Computed values

PBE+D3(BJ) predicts that hexagonal tungsten(IV) sulfide (P6$_{3}$/mmc, hexagonal) ((0001) in-plane biaxial strain of +3.6%) has a lowest optical phonon at the zone centre (negative if imaginary) of 26.95 cm⁻¹.
PET-OMat-S (machine-learned potential) predicts that hexagonal C$_{3}$Si (P6$_{3}$mc, hexagonal) has a lowest optical phonon at the zone centre (negative if imaginary) of 203.4 cm⁻¹.
DFT-PBE gives HfZrGe2O8 (I-4) a lowest optical phonon at the zone centre (negative if imaginary) of 144.8 cm⁻¹ and a mean electronic relative permittivity of 4.817.
BLYP gives cubic Ag2O (Pn-3m) a lowest optical phonon at the zone centre (negative if imaginary) of 27.24 cm⁻¹.
PET-MAD-S 1.6+D3(BJ) (machine-learned potential) predicts that stannite InZn$_{2}$CuSe$_{4}$ (pressurized to 0.5 GPa) has a lowest optical phonon at the zone centre (negative if imaginary) of 61.58 cm⁻¹.
MACE-MPA-0 (machine-learned potential) predicts that monoclinic In$_{2}$Cd$_{3}$GeO$_{8}$ (Cm, monoclinic) has a lowest optical phonon at the zone centre (negative if imaginary) of 48.47 cm⁻¹.
vdW-DF-cx predicts that rhombohedral ordered Sc$_{0.5}$Al$_{0.5}$N (R$\bar{3}$m, rhombohedral) has a lowest optical phonon at the zone centre (negative if imaginary) of 223.4 cm⁻¹.
DFT-r2SCAN predicts that anatase-type SnO2 (I41/amd) (+1.2% biaxial strain in the (001) plane) has a lowest optical phonon at the zone centre (negative if imaginary) of 150.6 cm⁻¹, a mean electronic relative permittivity of 3.809 and a long-wavelength refractive index (mean over directions) of 1.952. In experiments on unstrained SnO2 (rutile, P42/mnm), the electronic permittivity is 4 and the refractive index is 2 (approximate).
SevenNet-l3i5 (machine-learned potential) gives tetragonal ordered Sn$_{0.25}$Si$_{0.75}$ (P$\bar{4}$m2, tetragonal) (with the lattice vectors of GeSi$_{3}$) a lowest optical phonon at the zone centre (negative if imaginary) of 83.68 cm⁻¹.
MACE-MPA-0 (machine-learned potential) predicts that cubic AlFeLa$_{2}$O$_{6}$ (Fm$\bar{3}$m, cubic) has a lowest optical phonon at the zone centre (negative if imaginary) of -189.7 cm⁻¹.
rigid-ion Morse (force field) predicts that monoclinic Sc$_{2}$GeSnO$_{7}$ (Cm, monoclinic) (remark: doubtful: it relaxed to a cell whose proportions differ from the given one's by over 8%) has a lowest optical phonon at the zone centre (negative if imaginary) of -71.34 cm⁻¹.
MACE-MPA-0+D3(BJ) (machine-learned potential) predicts that a free-standing 2D crystal of molybdenum(IV) selenide (biaxially strained in plane by +0.5%) has a lowest optical phonon at the zone centre (negative if imaginary) of 152.8 cm⁻¹.
SevenNet-l3i5 (machine-learned potential) predicts that cubic NiFeTa$_{6}$ (Pm$\bar{3}$, cubic) has a lowest optical phonon at the zone centre (negative if imaginary) of 85.19 cm⁻¹.
DFT-PBEsol gives rhombohedral ordered In$_{0.75}$Al$_{0.25}$P (R3m, rhombohedral) ((0001) in-plane biaxial strain of +1%) a lowest optical phonon at the zone centre (negative if imaginary) of 44.79 cm⁻¹.
rigid-ion Morse (force field) gives hexagonal ordered Mg$_{0.5}$Zn$_{0.5}$O (P$\bar{6}$m2, hexagonal) a lowest optical phonon at the zone centre (negative if imaginary) of 221.3 cm⁻¹.
MEAM (force field) predicts that AlN (Fm-3m) (-1% biaxial strain in the (001) plane) has a lowest optical phonon at the zone centre (negative if imaginary) of 380.5 cm⁻¹.
MACE-MPA-0 (machine-learned potential) gives hexagonal Na$_{6}$SiSe (P$\bar{6}$m2, hexagonal) a lowest optical phonon at the zone centre (negative if imaginary) of 57.24 cm⁻¹.
DFT-PBEsol predicts that wurtzite beryllium selenide ((0001) in-plane biaxial strain of +3%) has a lowest optical phonon at the zone centre (negative if imaginary) of 95.10 cm⁻¹ and a mean electronic relative permittivity of 6.061. In the lab, unstrained BeSe (F-43m) shows an electronic permittivity of 6.1.
MACE-MPA-0 (machine-learned potential) predicts that K3SbTe4 (I-43m) has a lowest optical phonon at the zone centre (negative if imaginary) of 30.68 cm⁻¹.
PBE+D3(BJ) predicts that trigonal vanadium(IV) sulfide (P$\bar{3}$m1, trigonal) ((0001) in-plane biaxial strain of +3.6%) has a lowest optical phonon at the zone centre (negative if imaginary) of 202.2 cm⁻¹.
PBE+D3(BJ) predicts that monoclinic HfSSe (P2/m, monoclinic) has a lowest optical phonon at the zone centre (negative if imaginary) of 58.84 cm⁻¹.
SevenNet-0 (machine-learned potential) predicts that cubic Pt$_{3}$Al (Pm$\bar{3}$m, cubic) has a lowest optical phonon at the zone centre (negative if imaginary) of 67.02 cm⁻¹.
DFT-r2SCAN gives monoclinic InScO$_{3}$ (Cm, monoclinic) a lowest optical phonon at the zone centre (negative if imaginary) of 67.60 cm⁻¹, a mean electronic relative permittivity of 4.285 and a long-wavelength refractive index (mean over directions) of 2.070.
PET-OMat-S (machine-learned potential) predicts that trigonal Si$_{2}$CGe (P3m1, trigonal) has a lowest optical phonon at the zone centre (negative if imaginary) of 136.2 cm⁻¹.
DFT-PBEsol predicts that tetragonal tungsten digermanide (I4/mmm, tetragonal) has a lowest optical phonon at the zone centre (negative if imaginary) of 171.2 cm⁻¹.
DFT-r2SCAN gives cubic calcium disilicide (P4$_{1}$32, cubic) a lowest optical phonon at the zone centre (negative if imaginary) of 59.89 cm⁻¹.
DFT-PBEsol gives rhombohedral LaCsS$_{2}$ (R$\bar{3}$m, rhombohedral) a lowest optical phonon at the zone centre (negative if imaginary) of 55.33 cm⁻¹.
DFT-r2SCAN predicts that cubic AgAuCd$_{2}$ (Fm$\bar{3}$m, cubic) has a lowest optical phonon at the zone centre (negative if imaginary) of 79.43 cm⁻¹.
SevenNet-0 (machine-learned potential) predicts that rhombohedral CuAsF$_{4}$ (R$\bar{3}$m, rhombohedral) has a lowest optical phonon at the zone centre (negative if imaginary) of -262.1 cm⁻¹.
DFT-PBEsol predicts that a free-standing 2D crystal of tungsten(IV) selenide (biaxially strained in plane by +1%) has a lowest optical phonon at the zone centre (negative if imaginary) of 172.6 cm⁻¹.
PET-OMAD-S (machine-learned potential) gives In2AuP3 (P3m1) a lowest optical phonon at the zone centre (negative if imaginary) of 37.01 cm⁻¹.
DFT-r2SCAN predicts that tetragonal ordered In$_{0.75}$Ga$_{0.25}$Te (I$\bar{4}$2m, tetragonal) has a lowest optical phonon at the zone centre (negative if imaginary) of -34.28 cm⁻¹.